First-principles data

At the DFT (r2SCAN) level, Ag1 Sn5 (Cmmm) shows a lattice constant a of 5.045 Å, a lattice constant b of 14.46 Å, a lattice constant c of 4.216 Å, a density of 7.577 g/cm³, a mean distance to the nearest neighbour of 3.127 Å and a shortest distance between two atoms of 3.041 Å.
According to DFT (r2SCAN), AuAgPd2In (Cm) has a lattice constant a of 5.159 Å, a lattice constant b of 2.984 Å, a lattice constant c of 11.40 Å, a density of 12.10 g/cm³, a mean distance to the nearest neighbour of 2.783 Å and a mean distance from Au to its 12 nearest neighbours of 2.900 Å.
According to DFT (r2SCAN), Cd3 Hg9 Mg3 P1 Te14 (Cm) has a lattice constant a of 7.963 Å, a lattice constant b of 13.79 Å and a lattice constant c of 18.90 Å.
According to DFT (r2SCAN), Fe substituting for Ag (site 2 of 2) in Ag3PSe4 (Pmn21) (1 in 12) has a lattice constant a of 8.048 Å, a lattice constant b of 7.195 Å, a lattice constant c of 6.731 Å, a mean distance from the doped site to its 6 nearest neighbours of 2.851 Å and a change in volume per atom of -0.077 %.
According to DFT (r2SCAN), P replacing As (PAs) (site 4 of 7) in Al3 As7 Ga4 (Imm2) (1 in 14) has a lattice constant a of 4.001 Å, a lattice constant b of 4.001 Å, a lattice constant c of 39.57 Å, a mean distance from the doped site to its 4 nearest neighbours of 2.388 Å and a change in volume per atom of -0.828 %.
According to DFT (r2SCAN), Ga replacing Ge (GaGe) (5-fold site) in Ca2 Ge3 Ir4 Zn1 (C222) (1 in 9) has a lattice constant a of 5.921 Å, a lattice constant b of 5.923 Å, a lattice constant c of 10.19 Å, a mean distance from the doped site to its 5 nearest neighbours of 2.493 Å and a change in volume per atom of 0.203 %.
According to r2SCAN+rVV10, vanadium replacing Ge in Ge1 Sb2 Te4 (R3m) (1 in 4) has a lattice constant a of 4.206 Å, a lattice constant c of 42.67 Å, a mean distance from the doped site to its 3 nearest neighbours of 2.835 Å and a change in volume per atom of -1.266 %.
According to DFT (r2SCAN), As replacing S (AsS) (next to 4 Zn) in Mg1 S3 Zn2 (I4̄m2) (16.7% As) has a lattice constant a of 3.847 Å, a lattice constant c of 17.09 Å, a mean distance from the doped site to its 4 nearest neighbours of 2.415 Å and a change in volume per atom of 2.472 %.
At the DFT (r2SCAN) level, Bi substituting for P in Rh3P2 (C222) (1 in 12) shows a lattice constant a of 4.880 Å, a lattice constant b of 4.698 Å, a lattice constant c of 6.264 Å, a mean distance from the doped site to its 7 nearest neighbours of 2.725 Å and a change in volume per atom of 3.360 %.
At the DFT (r2SCAN) level, tetragonal scheelite BiVO₄ (I4₁/a) shows a lattice constant a of 5.121 Å, a lattice constant c of 11.62 Å, a density of 7.059 g/cm³, a mean distance to the nearest neighbour of 1.841 Å and a shortest distance between two atoms of 1.723 Å. Measurements on it find a = 5.147, c = 11.722 Å (tetragonal scheelite type). Measurements on BiVO4 (pucherite, Pbcn) find a density of 6.57 g/cm³.
At the DFT (r2SCAN) level, Bi2 Ti1 (Fddd) shows a lattice constant a of 5.796 Å, a lattice constant b of 10.24 Å, a lattice constant c of 19.65 Å, a density of 10.61 g/cm³, a mean distance to the nearest neighbour of 2.981 Å and a shortest distance between two atoms of 2.942 Å. Measurements on it find a = 5.765, b = 10.316, c = 19.488 Å (single crystal, 298 K, single-crystal X-ray diffraction, on the paper's own axes).
According to r2SCAN+D3(BJ), TaS5 (P21/m) has a lattice constant a of 3.460 Å, a lattice constant b of 11.82 Å, a lattice constant c of 6.482 Å, a density of 4.434 g/cm³, a mean distance to the nearest neighbour of 2.161 Å and a β of the conventional cell of 105.4 °.
According to DFT (r2SCAN), Mo3 Nb1 Ti2 (Amm2) has a lattice constant a of 3.207 Å, a lattice constant b of 4.381 Å, a lattice constant c of 13.82 Å, a density of 8.149 g/cm³, a mean distance to the nearest neighbour of 2.715 Å and a shortest distance between two atoms of 2.707 Å.
According to hybrid DFT (HSE06), Br1 Cs1 O4 (I4₁/amd) has a lattice constant a of 5.823 Å, a lattice constant c of 14.92 Å, a density of 3.634 g/cm³, a mean distance to the nearest neighbour of 1.884 Å and a mean distance from Br to its 4 nearest neighbours of 1.615 Å. Measurements on it find a = 5.751, c = 14.821 Å (diffraction).
At the DFT (PBEsol) level, Pb replacing In (PbIn) in Hf1 In1 Pd2 (P4/mmm) (under +1.6% of biaxial strain in the (001) plane (on the ordered crystal's own axes), 1 in 8) shows a lattice constant a of 3.401 Å, a lattice constant c of 6.241 Å, a mean distance from the doped site to its 14 nearest neighbours of 3.148 Å and a change in volume per atom of 0.550 %.
At the DFT (r2SCAN) level, Cl replacing Te (ClTe) (site 5 of 7) in Cd5 Mg1 Te7 Zn1 (R3m) (1 in 21) shows a lattice constant a of 4.581 Å, a lattice constant c of 78.65 Å, a mean distance from the doped site to its 4 nearest neighbours of 2.812 Å and a change in volume per atom of -0.121 %.
According to rVV10, S2 Se2 Sn1 V1 (Pm) has a lattice constant a of 6.579 Å, a lattice constant b of 3.587 Å, a lattice constant c of 11.69 Å and a β of the conventional cell of 91.52 °.
According to DFT (r2SCAN), Ag1 Au1 Sc1 (P4/mmm) has a lattice constant a of 3.539 Å, a lattice constant c of 8.808 Å, a density of 10.53 g/cm³, a mean distance to the nearest neighbour of 2.894 Å and a shortest distance between two atoms of 2.894 Å.
At the DFT (r2SCAN) level, C1 N2 Ta3 (P6̄m2) shows a lattice constant a of 2.972 Å and a lattice constant c of 17.25 Å.
At the DFT (r2SCAN) level, Al3 As4 In3 Sb2 (Cm) shows a lattice constant a of 15.85 Å, a lattice constant b of 4.258 Å and a lattice constant c of 10.22 Å.
According to DFT (r2SCAN), Si substituting for P in FrGaP (Immm) (25% Si) has a lattice constant a of 3.962 Å, a lattice constant b of 9.575 Å, a lattice constant c of 11.13 Å, a mean distance from the doped site to its 2 nearest neighbours of 2.319 Å and a change in volume per atom of 2.048 %.
At the DFT (PBEsol) level, Sc3InAl2N6 (Pm) shows a lattice constant a of 4.444 Å, a lattice constant b of 4.420 Å and a lattice constant c of 6.837 Å.
At the DFT (r2SCAN) level, α′-Ga₂S₃ (Cc) shows a lattice constant a of 11.24 Å, a lattice constant b of 6.449 Å and a lattice constant c of 7.056 Å. In experiments on it, a = 11.117, b = 6.404, c = 7.03 Å (powder, X-ray diffraction, on the paper's own axes).
At the DFT (r2SCAN) level, Co2 Y2 Zn1 (Immm) shows a lattice constant a of 4.096 Å, a lattice constant b of 5.406 Å, a lattice constant c of 8.155 Å, a density of 6.639 g/cm³, a mean distance to the nearest neighbour of 2.548 Å and a shortest distance between two atoms of 2.226 Å.